[HSE06] LuAgRb2F6 (space group P2_1/c): high-frequency dielectric constant = 2.14, lowest optical phonon frequency at Γ = 37 cm⁻¹, ω_max(Γ) with LO–TO splitting = 487 cm⁻¹
[r2SCAN] Au2BaSiSe4 (space group I222): high-frequency dielectric constant = 6.83
[HSE06] K2NiF4-type PbBa2O4: high-frequency dielectric constant = 4.28, lowest optical phonon frequency at Γ = 68 cm⁻¹, ω_max(Γ) with LO–TO splitting = 630 cm⁻¹
[r2SCAN] Al2SeS2 (space group I41md): high-frequency dielectric constant = 4.41
[r2SCAN] defect chalcopyrite In2ZnTe4: high-frequency dielectric constant = 8.53, lowest optical phonon frequency at Γ = 52 cm⁻¹, ω_max(Γ) with LO–TO splitting = 191 cm⁻¹, largest principal static dielectric constant = 11.9
[PBE0] Hf3Ba4O10 (space group I4/mmm): high-frequency dielectric constant = 3.98, lowest optical phonon frequency at Γ = 52 cm⁻¹, ω_max(Γ) with LO–TO splitting = 716 cm⁻¹
[HSEsol] Zn4TeSe3 (space group R3m): high-frequency dielectric constant = 6.53, lowest optical phonon frequency at Γ = 39 cm⁻¹, ω_max(Γ) with LO–TO splitting = 250 cm⁻¹
[r2SCAN] SnPt3Tl2S6 (space group P-3m1): high-frequency dielectric constant = 9.46, frequency of the lowest-lying optical mode = 42 cm⁻¹, ω_max(Γ) with LO–TO splitting = 342 cm⁻¹, refractive index for light polarised along the slowest principal axis = 3.16, ⟨Z*⟩(Pt) = -0.40 e
[HSE06] Ga2Sr3O6 (space group I4/mmm): high-frequency dielectric constant = 3.56, lowest optical phonon frequency at Γ = 85 cm⁻¹, ω_max(Γ) with LO–TO splitting = 704 cm⁻¹
[r2SCANh] HgCaO2 (space group R-3m): high-frequency dielectric constant = 3.74, lowest optical phonon frequency at Γ = 121 cm⁻¹, ω_max(Γ) with LO–TO splitting = 751 cm⁻¹
[r2SCANh] Ba2NH (space group R-3m): high-frequency dielectric constant = 5.51, lowest optical phonon frequency at Γ = 62 cm⁻¹, ω_max(Γ) with LO–TO splitting = 814 cm⁻¹
[r2SCAN] Nb2Ca3O8 (space group I4_1/a): high-frequency dielectric constant = 4.09, lowest optical phonon frequency at Γ = 91 cm⁻¹, ω_max(Γ) with LO–TO splitting = 829 cm⁻¹
[HSEsol] chalcopyrite AgInS2 (space group I-42d): high-frequency dielectric constant = 6.05, lowest optical phonon frequency at Γ = 38 cm⁻¹, ω_max(Γ) with LO–TO splitting = 359 cm⁻¹
[r2SCAN] NbO5P (space group Cc): high-frequency dielectric constant = 3.68, lowest optical phonon frequency at Γ = 90 cm⁻¹, ω_max(Γ) with LO–TO splitting = 1229 cm⁻¹, mean infrared-active phonon frequency = 300 cm⁻¹
[HSE06] pyrochlore Cd2Sb2O7: high-frequency dielectric constant = 3.97, lowest optical phonon frequency at Γ = 75 cm⁻¹, ω_max(Γ) with LO–TO splitting = 846 cm⁻¹
[HSE06] Ba3Sc2O6 (space group I4/mmm): high-frequency dielectric constant = 3.75, lowest optical phonon frequency at Γ = 68 cm⁻¹, ω_max(Γ) with LO–TO splitting = 690 cm⁻¹, mean infrared-active phonon frequency = 149 cm⁻¹
[HSEsol] Ga2Ag2Te3S (space group C2): high-frequency dielectric constant = 8.25, lowest optical phonon frequency at Γ = 34 cm⁻¹, ω_max(Γ) with LO–TO splitting = 353 cm⁻¹
[HSE06, on the structure from r2SCAN+U] NiMgGe2O6 (space group R3): high-frequency dielectric constant = 3.68
[HSE06] Cu2SrO2 (space group I4_1/amd): high-frequency dielectric constant = 4.75, lowest optical phonon frequency at Γ = 68 cm⁻¹, ω_max(Γ) with LO–TO splitting = 651 cm⁻¹
[r2SCAN] Zn3HgTe4 (space group I-42m): high-frequency dielectric constant = 8.87
[r2SCAN] HfSc2O5 (space group Pnma): high-frequency dielectric constant = 5.14, lowest optical phonon frequency at Γ = 37 cm⁻¹, ω_max(Γ) with LO–TO splitting = 738 cm⁻¹
[HSE06] Ta2ThO7 (space group C2/m): high-frequency dielectric constant = 4.63, lowest optical phonon frequency at Γ = 56 cm⁻¹, ω_max(Γ) with LO–TO splitting = 840 cm⁻¹
[r2SCAN] Hg2Mg3Se5 (space group I-4m2): high-frequency dielectric constant = 6.31
[r2SCAN] Ga2SeS (space group P-3m1): high-frequency dielectric constant = 6.29 [lab value: Ga2SeS (alloy, P63/mmc): electronic permittivity = 6.21 (single-oscillator fit of optical refractive index)]
[HSE06, on the structure from r2SCAN] RbO3 (space group P2_1/c): high-frequency dielectric constant = 2.33
[r2SCAN] Pd3Ca2O8 (space group C2/m): high-frequency dielectric constant = 6.24, lowest optical phonon frequency at Γ = 163 cm⁻¹, ω_max(Γ) with LO–TO splitting = 666 cm⁻¹
[r2SCAN0] Ruddlesden-Popper Ba2SnO4 (space group I4/mmm): high-frequency dielectric constant = 3.63, lowest optical phonon frequency at Γ = 94 cm⁻¹, ω_max(Γ) with LO–TO splitting = 695 cm⁻¹
[HSE06] NbLi7O6 (space group R3): high-frequency dielectric constant = 3.25, lowest optical phonon frequency at Γ = 184 cm⁻¹, ω_max(Γ) with LO–TO splitting = 807 cm⁻¹
[r2SCAN] Ca3CdTe4 (space group P-43m): high-frequency dielectric constant = 4.60
[HSE06, on the structure from r2SCAN] orthorhombic LiO2: high-frequency dielectric constant = 2.74
[r2SCAN] Y2PbSi2Se8 (space group Cc): high-frequency dielectric constant = 7.40
[HSE06, on the structure from r2SCAN] CrIn3Mg2S8 (space group R-3m): high-frequency dielectric constant = 5.75